Computed values

Within HISS, a (100)-oriented Li$_2$MnTeO$_6$ surface (C2, no. 5) (7.1 Å thick film) is found to have a net magnetization of 0.30 μB per atom.
The (111) surface of Ti6Al2C (Fm-3m) (18.9 Å film) was studied in r²SCAN, where its net magnetization equals 0.40 μB per atom.
Within GGA-PBEsol, CsRb$_2$Cr$_3$Se$_6$ (Cm, no. 8) is found to have a net magnetization of 0.75 μB per atom.
a (110)-oriented Ti$_4$RuCoCu$_2$ surface (P4mm, no. 99) (4.3 Å thick film) was studied in GGA-PBEsol, where its net magnetization equals 0.00 μB per atom.
a (11-20)-oriented Ir$_2$CoZn surface (R3m, no. 160) (4.0 Å thick film) was studied in HSE, where its net magnetization equals 0.65 μB per atom.
a (010)-oriented SmNbO$_4$ surface (C2/c, no. 15) (5.5 Å thick film) was studied in GGA-PBEsol, where its net magnetization equals 0.83 μB per atom.
Within PBEsol+D3(BJ)-ATM, a (100)-oriented Np$_2$Rh$_2$In surface (P4/mbm, no. 127) (11.2 Å thick film) is found to have a net magnetization of 1.40 μB per atom.
Within GGA-PBEsol, a thin film exposing the (100) face of Ir$_3$Ni (approximately 8 Å thick, with Pt on the outermost Ir sites) is found to have a net magnetization of 0.09 μB per atom.
Within optB86b-vdW+SOC, CoV (Pm-3m, no. 221) is found to have a net magnetization of 0.93 μB per atom.
tetrataenite (NiFe) was studied in mBEEF, where its net magnetization equals 1.73 μB per atom. When NiFe (alloy, Fm-3m) is measured, the saturation moment per atom is 1.64 μB (magnetic induction).
Within GGA-PBEsol, a (100)-oriented KMnTe$_2$ surface (I-4m2, no. 119) (6.4 Å thick film) is found to have a net magnetization of 1.00 μB per atom.
TmNiSb (F-43m, no. 216) was studied in GGA-PBEsol, where its net magnetization equals 0.57 μB per atom.
Co2Cu2Al (I4/mmm) was studied in BEEF-vdW, where its net magnetization equals 0.25 μB per atom.
Within rSCAN, a (110)-oriented FeGaAl surface (I4mm, no. 107) (10.7 Å thick film) is found to have a net magnetization of 0.58 μB per atom.
a (110)-oriented V$_3$Se$_4$ surface (C2/m, no. 12) (16.0 Å thick film) was studied in GGA-PBEsol (remark: not the ground state), where its net magnetization equals 0.39 μB per atom.
a (110)-oriented FeIr$_2$Ni$_8$ surface (C2/m, no. 12) (6.8 Å thick film) was studied in vdW-DF, where its net magnetization equals 0.76 μB per atom.